| formula | space group | case | method | result | measured |
|---|---|---|---|---|---|
| Ti2PoO6 | P-31m | - | r²SCAN+rVV10 | lowest optical phonon frequency 46 cm⁻¹; ω_min of the polar optical modes 74 cm⁻¹; negative-permittivity bandwidth in the 30–330 cm⁻¹ range 131 cm⁻¹ | - |
| AlKTe2 | I-42d | - | G0W0 from r²SCAN | minimum direct G0W0 band gap (r2SCAN starting point) 3.59 eV; offset of the smallest direct gap above the band gap in G0W0 starting from r2SCAN 0.00 eV | - |
| CaGeN2 | Pna21 | - | PBEsol | V/N 13 Å3/atom | - |
| HgV2O6 | C2/m | - | PBEsol | V/N 14 Å3/atom | HgV2O6 (Pbca): volume 11.69 Å³/atom (293 K, diffraction) |
| YRhSi2 | Cmcm | - | isotropic Eliashberg theory in PBEsol | superconducting transition temperature from isotropic Eliashberg theory 3.4 K | - |
| HgPO2F2 | P-1 | - | r²SCAN+rVV10 | lowest optical phonon frequency ω_opt(Γ) 39 cm⁻¹; highest zone-centre vibrational frequency including the LO shift 1296 cm⁻¹ | - |
| Ac2O4Zn | I4/mmm | - | a calculation of effective masses (r²SCAN on HSE06's structure, without spin-orbit coupling) | smallest principal effective mass of holes 0.48 m0; energy separation to the next band at the valence band maximum 2.01 eV; minimum interband spacing to the next-higher band over near-edge electron states 1.44 eV; minimum energy spacing between the highest and second-highest valence bands near the band edge 1.56 eV | - |
| LiZnSiPN4 | I-4 | - | r²SCAN+rVV10 | D_calc 4.02 g cm⁻³; E_coh 4.88 eV atom⁻¹ | - |
| Ba2InTaO6 | Fm-3m | - | r2SCAN | conduction-band effective mass 2.62 m0 | - |
| AlHgS2 | C2 | - | r²SCAN+rVV10 | calculated direct band gap 2.06 eV | - |
| CdK2O6Se2 | R-3m | - | an independent-particle absorption spectrum (r²SCAN, shifted to HSE06's gap) | birefringence at 589 nm 0.155; n(589 nm) 1.80; calculated absorption onset offset E_onset − Eg 0.21 eV | - |
| rock-salt cesium fluoride | - | gap: own, wavelength: 589, thickness: 500 | r²SCAN with independent particles and r²SCAN's gap | ε∞ (IPA) 2.42 | electronic permittivity 2.16 |